How well do first-principles methods describe C10H8I3InO2 (P-1)?

### Volume
| source | value | notes |
|---|---|---|
| r2SCAN+rVV10 | 15.64 Å³/atom | calculated |
| lab | 15.97 Å³/atom | 123 K, diffraction |